With HSE06, we obtain for orthorhombic Mg4ZrN4 in Cmcm, orthorhombic a magnetic moment per atom of 0.0 Bohr magnetons per atom.
Calculations on the (110) surface plane of cubic Nb12RhGe3 in Fm-3, cubic with r²SCAN yield a surface energy of 2.2 J m⁻².
Calculations on the (01-12) surface of Cu6SnO3 in R-3 with r²SCAN yield a surface energy of 1.1 J m⁻².
Calculations on orthorhombic AgMnVO4 in Pnma, orthorhombic with r2SCAN+U yield a calculated smallest valence-to-conduction band separation at the same k-point of 2.36 eV.
Calculations on the (110) surface plane of orthorhombic ordered Cd0.5Zn0.5O in Pmc21, orthorhombic with r²SCAN yield a surface energy of 1.0 J m⁻².
With r2SCAN+U, we obtain for rhombohedral Li2ZrMoO6 in R3, rhombohedral a magnetic moment per atom of 0.0 Bohr magnetons per atom.
With r²SCAN, we obtain for orthorhombic RuTa3Se8 in Imm2, orthorhombic a root-mean-square band velocity at E_F of 2.76 10⁵ m/s, a plasma energy along the a direction of 2.71 eV, a b-axis plasma energy ħω_p of 0.44 eV, a plasma frequency ω_p along c of 2.39 eV and a r2SCAN plasma frequency anisotropy ω_p,max/ω_p,mid of 1.1.
With HSE06, we obtain for hexagonal MoS2 in P-6m2, hexagonal a calculated smallest valence-to-conduction band separation at the same k-point of 2.14 eV and a calculated fundamental gap including spin–orbit effects of 1.74 eV.
With r²SCAN, we obtain for L12 TiAl3 a K_0 of 116 GPa. As measured, TiAl3 (I4/mmm) has a bulk modulus of 97 GPa (ultrasonic pulse echo).
With r²SCAN, we obtain for ScPt2B in P6222 an average volume per atom of 15 Å3/atom.
With r²SCAN, we obtain for the (101) surface plane of tetragonal Li5Ag4Sb3 in I-4m2, tetragonal a surface energy of 0.5 J m⁻².
With r2SCAN+D4, we obtain for CuGaF4 in P21/c a ρ_calc of 4.47 g/cc and a signed distance to the hull of all other phases (positive above) of 130 meV/atom.
Calculations on rhombohedral K2Ba4Zn5Sn29 in R3m, rhombohedral with r2SCAN+rVV10 yield an average volume per atom of 32 Å3/atom.
With r²SCAN, we obtain for tetragonal TaWN in P4/nmm, tetragonal an E_f of -0.8 eV atom⁻¹.
With r²SCAN, we obtain for tetragonal Sc3Se4 in I4/mmm, tetragonal a ρ_calc of 4.74 g/cc, a cohesive energy of 5.08 eV atom⁻¹ and a density of states at the Fermi energy of 0.30 per eV per atom.
With r2SCAN+rVV10, we obtain for CrTeSe in P3m1 an E_f of -0.5 eV atom⁻¹.
Calculations on MgMnF6 in R-3 with r2SCAN+U yield an E_f of -3.0 eV atom⁻¹.
With r2SCAN+rVV10, we obtain for monoclinic Pr2OCl3 in C2/m, monoclinic a K_0 of 40 GPa.
With r2SCAN+rVV10, we obtain for RbBaP in P-421m a magnetic moment per atom of 0.0 Bohr magnetons per atom.
Calculations on hexagonal HfAl4C4 in P63mc, hexagonal (temperature: 300) with r²SCAN yield a κ_L along c at 300 K (r2SCAN-BTE) of 7.71 W/mK.
With r²SCAN, we obtain for cubic Ba3Lu2Mg2Zn3O11 in F-43m, cubic (temperature: 300) a κ_L along c at 300 K (r2SCAN-BTE) of 2.03 W/mK.
With r2SCAN+rVV10, we obtain for the (103) surface plane of tetragonal ordered Mg0.5Cd0.375Zn0.125Te in P-4, tetragonal a surface energy of 0.5 J m⁻².
Calculations on Ti3BeB5 in P-62m with r²SCAN yield an average volume per atom of 9 Å3/atom.
With r²SCAN, we obtain for the (010) surface plane of monoclinic ordered PbSn0.5Ge0.5Te2 in Cm, monoclinic a surface energy of 0.3 J m⁻².